Calculated properties

We ran DFT-HSE06 on pseudobrookite-type MgTi<sub>2</sub>O<sub>5</sub> and found that its E<sub>f</sub> is -3.15 eV/atom. As measured, it has a formation enthalpy of -2509.3 kJ/mol (298 K, solution calorimetry).
When columbite CaNb<sub>2</sub>O<sub>6</sub> is calculated with DFT-HSE06, the E<sub>f</sub> is -2.97 eV/atom. When it is measured, the formation enthalpy is -2664 kJ/mol (powder, 298.15 K).
We ran RPBE on Sr<sub>2</sub>CuO<sub>2</sub>Cl<sub>2</sub> (space group I4/mmm, No. 139) (remark: it relaxed far from the starting structure) and found that its E<sub>f</sub> is -1.96 eV/atom.
When Fe<sub>2</sub>MnGa (space group Fm-3m, No. 225) is calculated with PBE0, the E<sub>f</sub> is -0.05 eV/atom.
When LaVO<sub>4</sub> (space group P2<sub>1</sub>/c, No. 14) is calculated with DFT (LDA), the E<sub>f</sub> is -3.31 eV/atom.
We ran revPBE on GdSi (space group Pnma, No. 62) and found that its E<sub>f</sub> is -0.79 eV/atom.
When tetragonal LaOCl (space group P4/nmm) is calculated with LAK, the E<sub>f</sub> is -3.56 eV/atom. Experiment gives LaOCl (P4/nmm) a formation enthalpy of -993.7 kJ/mol, or -3.433 eV/atom (powder, 298 K).
We ran DFT-PBE on K<sub>3</sub>Ta<sub>2</sub>AsS<sub>11</sub> (space group Cc, No. 9) and found that its E<sub>f</sub> is -0.85 eV/atom.
We ran LAK on D022 VPt<sub>3</sub> and found that its E<sub>f</sub> is -0.46 eV/atom. As measured, it has a formation enthalpy of -110 kJ/mol, or -0.284 eV/atom (direct synthesis calorimetry at 1473 K).
When KAsSe<sub>2</sub> (space group Cc, No. 9) is calculated with optB88-vdW, the E<sub>f</sub> is -0.65 eV/atom.
We ran rVV10 on AlCl3 (space group C2/m) and found that its E<sub>f</sub> is -1.72 eV/atom. As measured, AlCl3 (C2/m) has a formation enthalpy of -704.2 kJ/mol (298.15 K).
When Cr<sub>5</sub>Ge<sub>3</sub> (space group I4/mcm, No. 140) is calculated with DFT-PBE, the E<sub>f</sub> is 0.02 eV/atom.
When CdO (space group Fm-3m) is calculated with BLYP, the E<sub>f</sub> is -1.03 eV/atom. In the lab, it shows a formation enthalpy of -254.6 kJ/mol (298 K).
When BaV<sub>6</sub>O<sub>11</sub> (space group P6<sub>3</sub>/mmc, No. 194) is calculated with r2SCAN+D3, the E<sub>f</sub> is -2.79 eV/atom.
When ordered Ba<sub>0.9</sub>Sr<sub>0.1</sub>TiO<sub>3</sub> (space group P4, No. 75) is calculated with r2SCAN+D4, the E<sub>f</sub> is -3.46 eV/atom.
We ran r2SCAN0 on LuNiC2 (space group Amm2) and found that its E<sub>f</sub> is -0.39 eV/atom.
We ran optB86b-vdW on KNb<sub>3</sub>O<sub>8</sub> (space group Cmcm, No. 63) and found that its E<sub>f</sub> is -2.78 eV/atom.
We ran AM05 on trigonal Mg<sub>3</sub>Sb<sub>2</sub> and found that its E<sub>f</sub> is -0.34 eV/atom. As measured, it has a formation enthalpy of -68.1 kcal/mol.
When Na2SrGeS4 (space group R3c) is calculated with MS2, the E<sub>f</sub> is -1.31 eV/atom.
When Pb<sub>2</sub>NbO<sub>2</sub>(SeO<sub>3</sub>)<sub>2</sub>Cl (space group P2<sub>1</sub>, No. 4) is calculated with DFT-r2SCAN, the E<sub>f</sub> is -1.57 eV/atom.
We ran BLYP on Cu<sub>2</sub>Sb (space group P4/nmm, No. 129) and found that its E<sub>f</sub> is 0.11 eV/atom. Experimentally, it has a formation enthalpy of -12.6 kJ/mol (γ).
We ran DFT-HSE06 on Ca(OH)2 (space group P-3m1) and found that its E<sub>f</sub> is -1.94 eV/atom. As measured, it has a formation enthalpy of -235.5 kcal/mol (CdI2 type, 298 K).
When LiZnN (space group F-43m) is calculated with rev-vdW-DF2, the E<sub>f</sub> is -0.37 eV/atom. In the lab, LiZnN (F-43m) shows a formation enthalpy of -137 kJ/mol (powder, high-temperature oxide melt drop solution calorimetry).
We ran r2SCAN+D4 on Co<sub>2</sub>VGa (space group Fm-3m, No. 225) and found that its E<sub>f</sub> is -0.34 eV/atom. Experiment gives it a formation enthalpy of -113.6 kJ/mol (powder, 298 K, high-temperature direct synthesis calorimetry).
When B2 ScRh (space group Pm-3m, No. 221) (on the r2SCAN structure) is calculated with RPA, the E<sub>f</sub> is -1.03 eV/atom. In the lab, it shows a formation enthalpy of -189 kJ/mol, or -0.979 eV/atom.
We ran DFT-PBEsol on pyrite-type OsSe<sub>2</sub> and found that its E<sub>f</sub> is -0.24 eV/atom. In the lab, it shows a formation enthalpy of -120.1 kJ/mol, or -0.4149 eV/atom (cubic, 298 K).
We ran PET-OMat (a learned potential that was trained on PBE), at its own relaxed structure and not DFT's on L21 Co<sub>2</sub>FeSi and found that its E<sub>f</sub> is -0.37 eV/atom. Experiment gives Co2FeSi (Fm-3m) a formation enthalpy of -154 kJ/mol (powder, 298 K, high-temperature direct synthesis calorimetry).
When wittichenite BiCu<sub>3</sub>S<sub>3</sub> is calculated with DFT-HSE06, the E<sub>f</sub> is -0.33 eV/atom. Experimentally, it has a formation enthalpy of -210 kJ/mol (at 298 K, by electromotive force measurements).
When high-temperature Ru<sub>2</sub>Ge<sub>3</sub> is calculated with OFR2, the E<sub>f</sub> is -0.32 eV/atom.
When Ca<sub>12</sub>Al<sub>14</sub>O<sub>33</sub> (space group I-4, No. 82) is calculated with DFT-HSE06, the E<sub>f</sub> is -3.14 eV/atom. When Ca12Al14O33 (I-43d) is measured, the formation enthalpy is -19374 kJ/mol (298 K).
We ran HSE06+D3 on Mg<sub>3</sub>Al<sub>2</sub>Si<sub>3</sub>O<sub>12</sub> (space group Ia-3d, No. 230) and found that its E<sub>f</sub> is -3.05 eV/atom. In the lab, Mg3Al2Si3O12 (Ia-3d) shows a formation enthalpy of -6282.1 kJ/mol (pyrope, 298 K).
We ran B3LYP on Ru<sub>3</sub>Sn<sub>7</sub> (space group Im-3m, No. 229) and found that its E<sub>f</sub> is -0.09 eV/atom.